DFT results

Measurements on FeSiO3 (Pbca) find a shear modulus of 52 GPa (ferrosilite (orthorhombic pyroxene), single crystal, 298 K, isotropic average) and a Poisson's ratio of 0.28 (295 K, Voigt-Reuss-Hill average of measured elastic constants). ferrosilite (ferrous metasilicate) in Pbca was studied in PBE+U, where its G_iso equals 44.3 GPa, its isotropic Young's modulus equals 109 GPa, its ν (polycrystalline) equals 0.228, its C11 equals 119 GPa, its C12 equals 36.5 GPa and its C13 equals 23.3 GPa.

Experiment gives CsPbI3 (Pnma) a = 8.864, b = 12.484, c = 8.578 Å (295 K, diffraction, on the paper's own axes). delta-cesium lead iodide was studied in PBE+D3, where its unit-cell parameter a equals 10.469 angstrom, its b lattice parameter equals 4.785 angstrom and its unit-cell parameter c equals 17.799 angstrom.

Within r2SCAN+D3, orthorhombic perovskite sodium manganese trifluoride is found to have a G_iso of 28.6 GPa, an isotropic Young's modulus of 75.4 GPa, a ν (polycrystalline) of 0.318, a C11 of 129 GPa, a C12 of 46.0 GPa and a C13 of 57.8 GPa.

orthorhombic Ba4O10Ru3 in Cmce was studied in HSEsol, where its calculated lowest direct bandgap equals 1.59 eV.

As measured, CrBr3 (R-3) has a saturation moment per atom of 0.75 μB (layered rhombohedral, magnetization). Within RPBE, rhombohedral chromium tribromide (remark: it relaxed far from the starting structure) is found to have a net magnetic moment μ of 0.75 μB per atom.

Measurements on CdCsSe3Y (Cmcm) find a volume of 30.91 Å³/atom (153 K, diffraction). Within SCAN, orthorhombic CdCsSe3Y in Cmcm is found to have an average volume per atom of 31.8 Å^3/atom.

Experiment gives InN (P63mc) a C12 of 104 GPa (wurtzite, 300 K). Experiment gives InN (P63mc) a C11 of 225 GPa (film, grazing-incidence inelastic x-ray scattering) and a C13 of 108 GPa (film, grazing-incidence inelastic x-ray scattering). Within HSE06+D3, wurtzite InN in P63mc is found to have a G_iso of 60.3 GPa, an isotropic Young's modulus of 160 GPa, a ν (polycrystalline) of 0.326, a C11 of 242 GPa, a C12 of 122 GPa and a C13 of 102 GPa.

Within LC-ωPBE, YNiSb in F-43m (on the r2SCAN structure) is found to have a calculated lowest direct bandgap of 5.06 eV.